Simulation summary

At the vdW-DF-cx level, ZrNb3C2N2 (P3m1) (remark: doubtful: it includes the strain energy of another functional's geometry) shows a heat of formation of -0.9 eV/atom.
At the HSE06 level, ordered Cd0.75Zn0.25Se (No. 121) shows a heat of formation of -0.8 eV/atom.
According to MS-B86bl, VTaNbC3 (No. 164) has a heat of formation of -0.5 eV/atom.
According to LDA, As2OS2 (Cmc21) (remark: doubtful: it includes the strain energy of another functional's geometry) has a heat of formation of -0.5 eV/atom.
According to PBEsol, MgCdPb4S2Se4 (No. 8) has a heat of formation of -0.6 eV/atom.
At the PBEsol level, Y2N (No. 166) shows a heat of formation of -1.2 eV/atom.
At the PBEsol level, ordered Cd0.5Zn0.5O (No. 194) shows a heat of formation of -1.0 eV/atom.
At the r2SCAN level, Cs2LiWF6 (No. 225) shows a heat of formation of -2.6 eV/atom.
According to LDA, Sr6Ir3Zn2Cd (No. 8) has a heat of formation of -0.2 eV/atom.
At the PBEsol level, MgRuGa (Cmcm) shows a heat of formation of -0.2 eV/atom.
At the PBEsol+D3(BJ) level, Mg2C3 (No. 58) shows a heat of formation of 0.2 eV/atom. In experiments on Mg2C3 (Pnnm), the formation enthalpy is 79.5 kJ/mol (quoted from the NIST-JANAF tables).
At the LDA level, TaZr2TiN2 (Amm2) (remark: doubtful: it includes the strain energy of another functional's geometry) shows a heat of formation of -1.6 eV/atom.
According to vdW-DF2, Nb2Pd3 (No. 71) has a heat of formation of -0.3 eV/atom.
According to HSE06, Sr2IrRuFe2Si4 (No. 21) (remark: doubtful) has a heat of formation of -0.5 eV/atom.
At the optB88-vdW level, Zn2Cd2Se3Te (No. 6) shows a heat of formation of -0.5 eV/atom.
At the optPBE-vdW level, MnPd2Ga (No. 225) shows a heat of formation of -0.4 eV/atom. When it is measured, the formation enthalpy is -218 kJ/mol (L21).